Simulation summary

Within PBEsol, rhombohedral Sc2BiSe in R-3m, no. 166 is found to have a lowest optical-branch frequency at the BZ center (negative for an imaginary mode) of 118.8 cm^-1.
Within Stillinger-Weber (force field), wurtzite CdSe (biaxially strained by -0.5% in the (0001) plane) is found to have a cell volume per atom of 27.5 Å^3/atom. Experiment gives unstrained CdSe (P63mc) a volume of 28.05 Å³/atom (diffraction).
orthorhombic Ba2Cd2Au4ZnAg in C222, no. 21 was studied in HISS, where its calculated VBM–CBM gap equals 0.00 eV.
YHfCu2 in P4/mmm was studied in PBEsol, where its θ_D from elastic constants equals 263.6 K.
cubic CrMn2Ni in Fm-3m, no. 225 (biaxially strained by +2.4% in the (001) plane) was studied in PET-OMat-S (machine-learned potential), where its cell volume per atom equals 12.5 Å^3/atom.
Within PET-OMat-S+D3(BJ) (machine-learned potential), GaSb (biaxially strained by +1.5% in the (110) plane) is found to have a lattice thermal conductivity at 300 K, averaged over x, y and z of 24.68 W/m-K and an average lattice thermal conductivity of the isotopically pure crystal at 300 K of 25.30 W/m-K. Experiment gives unstrained GaSb (F-43m) a thermal conductivity of 32 W/(m K).
Within BEEF-vdW, rhombohedral RbInO2 in R-3m, no. 166 is found to have a lowest optical-branch frequency at the BZ center (negative for an imaginary mode) of 75.37 cm^-1.
Within LDA, monoclinic Sc4SnO8 in C2/m, no. 12 (remark: doubtful: it includes the strain energy of another functional's geometry) is found to have a ΔH_f of -3.32 eV/atom.
Ni2In-type CaH2 in P6_3/mmc, no. 194 (starting from the Cmcm structure) was studied in r2SCAN, where its calculated VBM–CBM gap equals 1.13 eV.
orthorhombic TaW2MoAs4 in Pmm2, no. 25 was studied in optB88-vdW, where its cell volume per atom equals 16.9 Å^3/atom.
tetragonal Y2RhNi in P4/mmm, no. 123 was studied in r2SCAN, where its incompressibility equals 101 GPa.
Within r2SCAN+rVV10, tetragonal Zr3Te2 in I4/mmm, no. 139 (remark: doubtful: it includes the strain energy of another functional's geometry) is found to have a ΔH_f of -0.86 eV/atom.